First-principles data

Mg3ZnO4 [P-43m], -0.5% biaxial strain in the (001) plane
functional: DFT (PBE)
lowest zone-center optical phonon frequency (negative if imaginary): 177.9 cm^-1
average high-frequency dielectric constant: 3.353
directionally averaged long-wavelength refractive index: 1.831
birefringence Δn (ne − no): 0.000

K2IBr [#123]
functional: DFT-LDA
theoretical energy band gap: 2.78 eV

GaB5N4P2 [#38]
functional: GFN1-xTB (tight binding)
remark: doubtful: it relaxed to a cell whose proportions differ from the given one's by over 8%
volume per atom: 12.0 A^3/atom

InGa2P3 [#119], [100] axis strained uniaxially by -3.6%
functional: r²SCAN+D3(BJ)
theoretical energy band gap: 1.44 eV

CoCuAl3 [#156], under biaxial strain of -1% in the (11-20) plane
functional: CHGNet 0.3.0 (machine-learned potential)
volume per atom: 14.0 A^3/atom

Ge-II
functional: DFT (PBE)
volume per atom: 19.3 A^3/atom
lab value: Ge (Fd-3m): volume 22.64 Å³/atom (298 K, diffraction)

Mg2Zn2Se3Te [#8], keeping the Mg2Cd2Se3Te lattice
functional: HSE06@PBE
theoretical Eg (direct): 1.837 eV

ZrVSiN [#160]
functional: WC
density of states N(E) averaged over approximately EF ± 0.2 eV: 0.659 states/eV per atom
mean Fermi speed: 3.215 10⁵ m/s

LuScSi2O7 [#5]
functional: MACE-MPA-0 (machine-learned potential)
lowest zone-center optical phonon frequency (negative if imaginary): 117.4 cm^-1

NbMoCo6 [#187]
functional: DFT-LDA
density of states N(E) averaged over approximately EF ± 0.2 eV: 1.042 states/eV per atom
maximum local spin moment: 0.001 Bohr magnetons

Mo3ReSe8 [#25]
functional: rVV10
volume per atom: 21.3 A^3/atom

CdZnSe2 [#156]
functional: r2SCAN meta-GGA
volume per atom: 25.8 A^3/atom

beta-Si3N4 [P63/m], +2.4% uniaxial strain along [1-100]
functional: DFT (PBE)
static k value: 8.3
lab value: unstrained Si3N4 (P63/m): static permittivity 7.9 (ceramic, hot-pressed, at 10 GHz)

Ge3Si13 [#8], [100] axis strained uniaxially by +2%
functional: GFN1-xTB (tight binding)
harmonic mean of the directional hole effective masses: 0.260 mₑ
E_strained − E_unstrained: 3.635 meV atom⁻¹
axial stress under uniaxial loading (tensile positive): 2.592 GPa

Ag2Cd [#139]
functional: PET-OMAD-S (machine-learned potential)
lowest zone-center optical phonon frequency (negative if imaginary): 125.2 cm^-1

AlBN2 [#187], P = 1.5 GPa
functional: PBE+D3(BJ)
unit-cell edge length a: 2.864 Å
D_calc: 2.357 g/cm^3
average nearest-neighbor distance: 1.653 Å
shortest Al–neighbor distance in the first coordination shell: 1.653 Å
largest Al–ligand distance in the first coordination shell: 1.653 Å
change in cell volume: -5.080 %

Al2AsSb [#156]
functional: PET-OMat-S (machine-learned potential)
lowest zone-center optical phonon frequency (negative if imaginary): 59.37 cm^-1

Ir3PdFe3 [#146]
functional: DFT (PBEsol)
spin polarization P close to the Fermi level: -8.13 %
maximum local spin moment: 2.645 Bohr magnetons

BiI3 [P-31m]
functional: PET-OMAD-S+D3(BJ) (machine-learned potential)
bulk modulus K: 17 GPa
lab value: BiI3 (trigonal layered R-3): bulk modulus 14 GPa (synchrotron XRD in diamond anvil cell)

PtPdSi [#216]
functional: PET-OMat-S (machine-learned potential)
lowest zone-center optical phonon frequency (negative if imaginary): 169.5 cm^-1

FeCoPd [#156], [0001] axis strained uniaxially by +2%
functional: DFT (PBEsol)
density of states N(E) averaged over approximately EF ± 0.2 eV: 1.221 states/eV per atom
mean Fermi speed: 2.428 10⁵ m/s
spin polarization P close to the Fermi level: -72.19 %
maximum local spin moment: 2.688 Bohr magnetons
E_strained − E_unstrained: 3.241 meV atom⁻¹
axial stress under uniaxial loading (tensile positive): 4.087 GPa

Lu2TaNbO8 [#3]
functional: DFT (PBE)
volume per atom: 12.2 A^3/atom

Bi2Te3, isolated sheet, strained +0.75% along both in-plane axes
functional: r2SCAN meta-GGA
E_strained − E_unstrained: 0.871 meV atom⁻¹
average in-plane stress (tensile positive): 0.545 N/m

HgCd3S3Se [#156]
functional: r2SCAN meta-GGA
bulk modulus K: 59 GPa

NiAgSi4 [#123], P = 6 GPa
functional: DFT (PBE)
remark: doubtful
density of states N(E) averaged over approximately EF ± 0.2 eV: 0.378 states/eV per atom

Ga3P2As [#156], [0001] axis strained uniaxially by +1.5%
functional: DFT-LDA
unit-cell edge length a: 3.851 Å
c lattice constant: 9.602 Å
D_calc: 4.660 g/cm^3
average nearest-neighbor distance: 2.361 Å
shortest As–neighbor distance in the first coordination shell: 2.393 Å
largest As–ligand distance in the first coordination shell: 2.443 Å

NbTi3O8 [#21]
functional: r2SCAN meta-GGA
remark: doubtful
density of states N(E) averaged over approximately EF ± 0.4 eV: 0.304 states/eV per atom
spin polarization P close to the Fermi level: 50.98 %

Li6CdCl8 [Fm-3m]
functional: DFT (PBE)
volume per atom: 19.1 A^3/atom

FeCoNi2 [#25], [001] axis strained uniaxially by -1%
functional: r2SCAN meta-GGA
net spin moment: 1.51 Bohr magnetons per atom

Ru2RhNi [#47]
functional: PET-OMat-S (machine-learned potential)
volume per atom: 13.2 A^3/atom

ZnSO4 [#216], P = 4.5 GPa
functional: PET-OMat-S (machine-learned potential)
lowest zone-center optical phonon frequency (negative if imaginary): -165.8 cm^-1

Mn4O3S3 [#155], under biaxial strain of +3% in the (0001) plane
functional: HSEsol
maximum local spin moment: 4.472 Bohr magnetons